Simulation summary

ZrMoN2 (space group P3m1)
functional: LDA
density of states within about 0.4 eV of the Fermi level: 0.423 states/eV per atom

WMo3Se6Te2 (space group P3m1)
functional: PBE
remark: doubtful: it includes the strain energy of another functional's geometry
formation energy: -0.50 eV/atom

Mn3Ag2Cu5 (space group P4/mmm), +1.6% biaxial strain in the (001) plane, other dimensions held
functional: PBEsol
density of states within about 0.2 eV of the Fermi level: 0.583 states/eV per atom
spin polarisation near the Fermi level: -48.60 %
largest spin moment on one atom: 3.486 μB

ZrMoS4 (space group P-6m2)
functional: GFN1-xTB (tight binding)
remark: doubtful: it relaxed to a cell whose proportions differ from the given one's by over 8%
volume: 19.5 Å³/atom

Li12Sc4SO11 (space group Amm2)
functional: r2SCAN+rVV10
remark: doubtful
electron effective mass: 0.76 m_e

HfTi2VO8 (space group Cmmm)
functional: r2SCAN
remark: doubtful
density of states within about 0.4 eV of the Fermi level: 0.229 states/eV per atom
spin polarisation near the Fermi level: 99.67 %

ScSbSe2Te, free-standing 2D crystal, biaxial in-plane strain ε = +2%
functional: LDA
remark: without LO-TO splitting
highest zone-center phonon: 248 cm-1

fluorite-type stannic oxide, same cell size and shape as ZrO2
functional: PBEsol
hole mass (harmonic mean over directions): 1.041 m_e

Nb6InPb (space group Pm-3)
functional: MACE-MPA-0 (machine-learned potential)
shear modulus (Hill average): 57.83 GPa
Young's modulus (Hill average): 150.2 GPa
elastic constant C11: 203.2 GPa
elastic constant C12: 85.05 GPa
elastic constant C44: 57.01 GPa

SnGe3 (space group P-4m2)
functional: PET-OMat-S (machine-learned potential)
volume: 27.0 Å³/atom

CsSrCl3 (cesium strontium chloride) (space group Cmcm), under biaxial strain of +1.5% in the (100) plane
functional: r2SCAN
calculated smallest direct gap: 5.998 eV

InGaSe3 (space group P63/mmc)
functional: PET-OMat-S (machine-learned potential)
shear modulus (Hill average): 15.40 GPa
Young's modulus (Hill average): 42.07 GPa
elastic constant C11: 74.31 GPa
elastic constant C12: 58.45 GPa
elastic constant C13: 32.64 GPa
elastic constant C33: 77.67 GPa

L12 Ni3Pd
functional: PBE
bulk modulus: 185 GPa

Ag (elemental silver)
functional: AM05
elastic constant C44: 54.30 GPa
Poisson's ratio (Hill average): 0.360
longitudinal speed of sound in a polycrystal: 3.880 km/s
transverse speed of sound in a polycrystal: 1.813 km/s
elastic Debye temperature: 238.0 K
measured: C44 43.7 GPa (single crystal, 293 K, isothermal), Poisson's ratio 0.37 (fcc, 298 K), longitudinal speed of sound 3.65 km/s (polycrystal, 295 K), transverse speed of sound 1.61 km/s (isotropic), Debye temperature 225 K (fcc, bulk value)

Cu2AlGaO4 (space group P-3m1), -2.4% (10-10) biaxial strain, out-of-plane dimension fixed
functional: PBE
mean distance to the nearest neighbour: 1.858 Å
shortest distance from Ga to its first shell of neighbours: 1.962 Å
longest distance from Ga to its first shell of neighbours: 1.981 Å

wurtzite boron nitride
functional: LDA
calculated band gap: 4.93 eV
measured: BN (phase not stated): band gap 5.8 eV (298 K)

rock-salt NaCl (space group Fm-3m)
functional: WC
electron effective mass: 0.39 m_e

Ge3Si3N8 (space group Pm), +1% [001] uniaxial strain
functional: PBEsol
electron effective mass: 0.37 m_e

TiBiFe2O6 (space group R3)
functional: PBEsol
density of states at the Fermi level: 1.258 states/eV per atom
spin polarisation near the Fermi level: 16.10 %
largest spin moment on one atom: 3.575 μB

Ge5SiN8 (space group R-3m), under biaxial strain of -2.4% in the (0001) plane
functional: PBEsol
lattice constant a: 5.628 Å
lattice constant c: 14.21 Å
density: 6.432 g/cm³
mean distance to the nearest neighbour: 1.880 Å
shortest distance from Ge to its first shell of neighbours: 1.859 Å
longest distance from Ge to its first shell of neighbours: 1.972 Å

GeTe (germanium monotelluride) (space group P63/mmc)
functional: PBEsol
volume: 26.2 Å³/atom
measured: GeTe (Fm-3m): volume 27.27 Å³/atom (diffraction)

Cd2SSe (space group P-6m2), +1.2% biaxial strain in the (0001) plane
functional: mBJ
calculated smallest direct gap: 1.415 eV

Ni (space group Im-3m)
functional: LDA
density of states within about 0.2 eV of the Fermi level: 1.678 states/eV per atom
mean Fermi velocity: 2.635 10⁵ m/s
spin polarisation near the Fermi level: -64.26 %
largest spin moment on one atom: 0.538 μB
measured: Ni (Fm-3m): ordered moment 0.62 μB (for Ni, neutron scattering)

BaSrHf2O6 (space group Fm-3m), -1% biaxial strain in the (111) plane
functional: PET-MAD-S 1.6 (machine-learned potential)
volume: 14.1 Å³/atom